half-Heusler MgPdSb in F-43m by PET-OMAD-S (machine-learned potential) => v_L (polycrystal) 4.220 km/s, transverse acoustic velocity v_T in polycrystalline form 2.027 km/s, Debye temperature Θ_D from the average sound velocity 247.9 K [measured: Debye temperature 282 K (polycrystal, calorimetric, low-temperature heat capacity)]
cubic HfZr3N4 in Pm-3m by DFT-PBEsol => v_L (polycrystal) 7.411 km/s, transverse acoustic velocity v_T in polycrystalline form 4.275 km/s, Debye temperature Θ_D from the average sound velocity 622.8 K
hexagonal MgZnO2 in P-6m2, biaxially strained by -2% in the (0001) plane by DFT-PBEsol => v_L (polycrystal) 6.911 km/s, transverse acoustic velocity v_T in polycrystalline form 3.260 km/s, Debye temperature Θ_D from the average sound velocity 492.0 K
L12 LiAu3 by PET-OMAD-S (machine-learned potential) => v_L (polycrystal) 3.338 km/s, transverse acoustic velocity v_T in polycrystalline form 1.627 km/s, Debye temperature Θ_D from the average sound velocity 217.0 K
trigonal Y3Cu2Au in P-3m1 by DFT-PBEsol => v_L (polycrystal) 4.125 km/s, transverse acoustic velocity v_T in polycrystalline form 2.169 km/s, Debye temperature Θ_D from the average sound velocity 262.0 K
rhombohedral GaBP2 in R3m, [11-20] axis strained uniaxially by +1.5% by DFT-PBEsol => v_L (polycrystal) 7.540 km/s, transverse acoustic velocity v_T in polycrystalline form 4.593 km/s, Debye temperature Θ_D from the average sound velocity 602.5 K
L12 CuPt3 in Pm-3m by DFT-PBEsol => v_L (polycrystal) 4.450 km/s, transverse acoustic velocity v_T in polycrystalline form 2.132 km/s, Debye temperature Θ_D from the average sound velocity 295.0 K
rhombohedral B2AsSb in R3m, [0001] axis strained uniaxially by +1.5% by DFT-PBEsol => v_L (polycrystal) 6.566 km/s, transverse acoustic velocity v_T in polycrystalline form 4.183 km/s, Debye temperature Θ_D from the average sound velocity 544.5 K
AlBAs2 in P-4m2, +2% biaxial strain in the (001) plane by DFT-PBEsol => v_L (polycrystal) 6.272 km/s, transverse acoustic velocity v_T in polycrystalline form 3.775 km/s, Debye temperature Θ_D from the average sound velocity 470.5 K
rock-salt RbCl in Fm-3m by PET-OMAD-S (machine-learned potential) => v_L (polycrystal) 3.099 km/s, transverse acoustic velocity v_T in polycrystalline form 1.713 km/s, Debye temperature Θ_D from the average sound velocity 173.7 K [measured: longitudinal speed of sound 3.08 km/s (at 298 K), transverse speed of sound 1.653 km/s (rock salt, 300 K, Hill average of single-crystal elastic constants, ultrasonic pulse), Debye temperature 157 K (NaCl type, diffraction, from X-ray Debye-Waller factors)]
antifluorite potassium monoxide in Fm-3m by PET-OMAD-S (machine-learned potential) => v_L (polycrystal) 4.378 km/s, transverse acoustic velocity v_T in polycrystalline form 2.251 km/s, Debye temperature Θ_D from the average sound velocity 271.4 K
cubic Zr3WN4 in Pm-3m by PET-OMat-S (machine-learned potential) => v_L (polycrystal) 6.657 km/s, transverse acoustic velocity v_T in polycrystalline form 3.433 km/s, Debye temperature Θ_D from the average sound velocity 505.3 K
half-Heusler TiNiSi by PET-OMat-S (machine-learned potential) => v_L (polycrystal) 7.097 km/s, transverse acoustic velocity v_T in polycrystalline form 4.186 km/s, Debye temperature Θ_D from the average sound velocity 566.8 K
AlInN2 in Cm by PET-OMAD-S (machine-learned potential) => v_L (polycrystal) 6.872 km/s, transverse acoustic velocity v_T in polycrystalline form 3.677 km/s, Debye temperature Θ_D from the average sound velocity 522.5 K
cubic Li2CuPb in F-43m, constrained to the Li2CuSn lattice by PET-OMat-S (machine-learned potential) => v_L (polycrystal) 3.639 km/s, transverse acoustic velocity v_T in polycrystalline form 1.942 km/s, Debye temperature Θ_D from the average sound velocity 258.6 K
niningerite (magnesium sulphide), [110]–[001] shear strain: +1.5% by DFT-PBEsol => v_L (polycrystal) 7.495 km/s, transverse acoustic velocity v_T in polycrystalline form 4.517 km/s, Debye temperature Θ_D from the average sound velocity 574.1 K
tetragonal Cu2AlInTe4 in I-4 by DFT-PBEsol => v_L (polycrystal) 3.842 km/s, transverse acoustic velocity v_T in polycrystalline form 1.999 km/s, Debye temperature Θ_D from the average sound velocity 218.8 K
rock-salt ScSb in Fm-3m by PET-OMAD-S (machine-learned potential) => v_L (polycrystal) 4.534 km/s, transverse acoustic velocity v_T in polycrystalline form 2.533 km/s, Debye temperature Θ_D from the average sound velocity 289.4 K
rocksalt strontium sulphide in Fm-3m by DFT-PBEsol => v_L (polycrystal) 5.168 km/s, transverse acoustic velocity v_T in polycrystalline form 3.049 km/s, Debye temperature Θ_D from the average sound velocity 336.6 K
cubic TiIn3N4 in Pm-3m by DFT (LDA) => v_L (polycrystal) 6.363 km/s, transverse acoustic velocity v_T in polycrystalline form 3.398 km/s, Debye temperature Θ_D from the average sound velocity 499.4 K
rocksalt titanium mononitride by GFN1-xTB (tight binding) => v_L (polycrystal) 8.157 km/s, transverse acoustic velocity v_T in polycrystalline form 4.282 km/s, Debye temperature Θ_D from the average sound velocity 681.1 K [measured: longitudinal speed of sound 9.4 km/s (Brillouin scattering), transverse speed of sound 5.72 km/s (Brillouin scattering), Debye temperature 636 K (B1, calorimetric, computed per mole of metal atoms only, low-temperature specific heat)]
cubic Sc2ZnCd in Fm-3m by DFT-PBEsol => v_L (polycrystal) 4.854 km/s, transverse acoustic velocity v_T in polycrystalline form 2.658 km/s, Debye temperature Θ_D from the average sound velocity 326.9 K
cubic Na2AuSn in F-43m by PET-OMAD-S (machine-learned potential) => v_L (polycrystal) 3.015 km/s, transverse acoustic velocity v_T in polycrystalline form 1.504 km/s, Debye temperature Θ_D from the average sound velocity 182.6 K
trigonal InAlP2 in P3m1, biaxially strained by -1.6% in the (0001) plane by DFT-PBEsol => v_L (polycrystal) 5.906 km/s, transverse acoustic velocity v_T in polycrystalline form 3.124 km/s, Debye temperature Θ_D from the average sound velocity 369.5 K